Calculated properties

Na$_5$NpO$_6$ in C2/m, neutral Na vacancy defect (VNa) (site 2 of 3), 36 atoms per supercell by DFT-r2SCAN => net spin moment of the cell 1 μB, largest spin moment on one atom 0.098 μB
BrHIn in C2/m by PET-OMAD-S (machine-learned potential) (remark: doubtful: it relaxed to a cell whose proportions differ from the given one's by over 8%) => volume 26.2 Å³/atom
AgSnTe$_3$Y in P2$_1$/m, (010) surface plane, 8.5 Å thick layer by vdW-DF2 => ionization energy 5.37 eV
Fr2HgF2Cl2 in I4/mmm, (100) surface, 7.4 Å film by DFT-r2SCAN => ionization energy 5.44 eV
HfNb$_2$Sn$_2$Zr in I4mm, (100) surface plane, 8.0 Å thick layer by DFT-PBEsol => density of states within about 0.2 eV of the Fermi level 1.230 states/eV per atom
Ge$_7$SSe$_5$Te in Cm by DFT-PBEsol => lattice constant a 6.808 Å, lattice constant b 3.939 Å, lattice constant c 23.12 Å
Cu$_2$GeHgS$_2$Se$_2$ in Fmm2, Zn at the Hg position (ZnHg), 1-in-4 replacement by DFT-HSE06 => calculated widest gap near the Fermi level 0.969 eV, calculated gap between filled and empty levels 0.969 eV
potassium aurate(III) (KAuO$_2$) in Cmcm by DFT-PBEsol => volume 19.2 Å³/atom; vs expt.: KAuO2 (Pmmm): volume 15.75 Å³/atom (diffraction)
Al$_2$Cu$_4$ScTi in P4/mmm, neutral Sc vacancy defect (VSc), 32-atom host supercell, chemical potentials taken from the elemental phases by r2SCAN+rVV10 => formation energy 2.87 eV
GeS$_4$Sc$_5$Se in C2/m by DFT (LDA) => density of states within about 0.4 eV of the Fermi level 0.227 states/eV per atom
Co$_3$Cr$_2$Ni$_3$ in Pmmm by DFT-r2SCAN => lattice constant a 3.482 Å, lattice constant b 3.503 Å, lattice constant c 7.205 Å
Cs$_2$MgSnTe$_4$ in I$\bar{4}$2m, (100) surface plane, 13.6 Å thick layer by DFT-HSE06 => calculated smallest direct gap 2.239 eV
CdPb$_2$S$_3$ in Cmcm, (001) surface plane, 8.7 Å thick layer by MS1 => ionization energy 4.69 eV
S$_4$Se$_6$Sn$_5$ in P3m1, Sb at the Sn position (SbSn) (site 4 of 5), 1-in-15 replacement by rVV10 (remark: doubtful) => net spin moment of the cell 0.233 μB, largest spin moment on one atom 0.025 μB
HfNiPtZn in F$\bar{4}$3m by DFT-HSE06 => formation energy -0.72 eV/atom
alpha-hafnium diantimonide, (010) surface plane, 18.7 Å thick layer by r2SCAN+SOC => work function 4.92 eV
In$_6$Pd$_2$Rh in P$\bar{3}$m1, (11$\bar{2}$0) surface plane, 8.9 Å thick layer by MGGAC (remark: doubtful) => density of states within about 0.2 eV of the Fermi level 0.468 states/eV per atom
Hg$_3$S$_3$SeTe$_2$Zn$_3$ in Cm by DFT-HSE06 => density 6.439 g/cm³, mean distance to the nearest neighbour 2.483 Å, lattice constant a 15.53 Å, lattice constant b 4.215 Å, lattice constant c 10.05 Å, β of the conventional cell 105.7 °
CrGaMg$_{14}$ in P$\bar{6}$m2, neutral Mg vacancy defect (VMg) (next to 2 Ga and 10 Mg), 32 atoms per supercell by v2-sregTM (remark: doubtful) => net spin moment of the cell 7.791 μB
1T-platinum ditelluride, Cd at the Pt position (CdPt), 1-in-9 replacement by DFT-HSE06 => density of states within about 0.4 eV of the Fermi level 0.313 states/eV per atom
CoRu$_2$ in P$\bar{6}$m2, (11$\bar{2}$0) surface plane, 4.0 Å thick layer by PBEsol+DMFT => largest lasting moment of a d shell in the paramagnet 1.277 μB, largest instantaneous moment of a d shell 1.797 μB, mass enhancement of the quasiparticles 2.559
β-indium(II) selenide, Be at the Se position (BeSe), 1-in-16 replacement by r2SCAN+D3(BJ) (remark: doubtful) => net spin moment of the cell 0.222 μB, largest spin moment on one atom 0.056 μB
SiTaZr in I4/mmm, (001) surface plane, 7.3 Å thick layer by GAM => calculated band gap 0.00 eV
Nb2C in P-3m1, Ge substituting for Nb, 1 in 18 by optB86b-vdW => density of states within about 0.4 eV of the Fermi level 0.449 states/eV per atom